Calculated properties

According to PET-MAD-S 1.6 (machine-learned potential), HfZrN2 [P-3m1, #164] (P-3m1 order with 12% unlike pairs) has a cell volume per atom of 11.8 Å³ per atom. According to revPBE, HfSi2O6 [C222] has a cell volume per atom of 17.4 Å³ per atom. According to Stillinger-Weber (force field), cubic ZnS (+2.4% biaxial strain in the (001) plane) has a cell volume per atom of 20.1 Å³ per atom. Measurements on unstrained ZnS (F-43m) find a volume of 19.84 Å³/atom (diffraction). According to MACE-MPA-0 (machine-learned potential), CuMnVF6 [P42nm] has a cell volume per atom of 13.3 Å³ per atom. At the PBEsol level, W2Mn3Si [P6_3/mmc, #194] (no spin) shows a cell volume per atom of 12.2 Å³ per atom. According to PET-OMat-S (machine-learned potential), Cu2ZnSnS4 [I-4] has a cell volume per atom of 20.3 Å³ per atom. In the lab, it shows a volume of 20.02 Å³/atom (293 K, diffraction). At the EAM (force field) level, Fe7Ni [Im-3m, #229] (-0.8% biaxial strain in the (111) plane) shows a cell volume per atom of 11.3 Å³ per atom. At the PET-OMat-S (machine-learned potential) level, PdPt2Te3 [Cmc2_1, #36] shows a cell volume per atom of 22.3 Å³ per atom. At the PET-OMat-S (machine-learned potential) level, rock-salt SnSe (+2% biaxial strain in the (001) plane) shows a cell volume per atom of 28.8 Å³ per atom. As measured, unstrained SnSe (Fm-3m) has a volume of 27.27 Å³/atom (diffraction). At the PBEsol level, K2NiF4-type Ca2SiO4 [I4/mmm, #139] (-1% biaxial strain in the (110) plane) shows a cell volume per atom of 10.4 Å³ per atom. Experimentally, unstrained Ca2SiO4 (P21/c) has a volume of 12.36 Å³/atom (diffraction). At the PBE level, AgInO2 [Pmma, #51] shows a cell volume per atom of 15.9 Å³ per atom. Measurements on AgInO2 (R-3m) find a volume of 14.63 Å³/atom (diffraction). According to r2SCAN, antifluorite K2Se (+1.5% biaxial strain in the (001) plane) has a cell volume per atom of 38.5 Å³ per atom. Experimentally, unstrained K2Se (Fm-3m) has a volume of 37.69 Å³/atom (diffraction). At the PBE level, CuScS2 [I-42d, #122] shows a cell volume per atom of 21.3 Å³ per atom. Experiment gives CuScS2 (P3m1) a volume of 18.40 Å³/atom (diffraction). At the PET-MAD-S 1.6+D3(BJ) (machine-learned potential) level, Li2CuSb [F-43m, #216] shows a cell volume per atom of 15.0 Å³ per atom. According to rev-vdW-DF2, GaAlNSb [R3m, #160] has a cell volume per atom of 18.4 Å³ per atom. At the PBE level, HgIn [R-3m, #166] shows a cell volume per atom of 27.2 Å³ per atom. Measurements on it find a volume of 24.25 Å³/atom (diffraction). At the PBEsol level, La3AlC [Pm-3m] shows a cell volume per atom of 27.5 Å³ per atom. At the PBEsol level, In2AlSb2As [Imm2, #44] shows a cell volume per atom of 30.4 Å³ per atom. At the PET-OMat-S (machine-learned potential) level, gamma-Cu3Sn [Fm-3m, #225] (at 3 GPa) shows a cell volume per atom of 14.2 Å³ per atom. In experiments on Cu3Sn (Cmcm) at ambient pressure, the volume is 14.29 Å³/atom (293 K, diffraction). According to GFN1-xTB (tight binding), SnGe7 [P3m1, #156] has a cell volume per atom of 25.2 Å³ per atom. At the PET-OMAD-S (machine-learned potential) level, BaCaTi2O6 [P4/mmm, #123] (-0.5% uniaxial strain along [110]) shows a cell volume per atom of 11.9 Å³ per atom. At the r2SCAN level, HfZrO4 [Pc, #7] (-0.5% uniaxial strain along [100]) shows a cell volume per atom of 11.6 Å³ per atom. According to MACE-MPA-0 (machine-learned potential), Li4SbVO6 [C2, #5] has a cell volume per atom of 9.7 Å³ per atom. According to PBE, ScTaO4 [P2_1/c, #14] (-3.6% biaxial strain in the (001) plane) has a cell volume per atom of 11.6 Å³ per atom.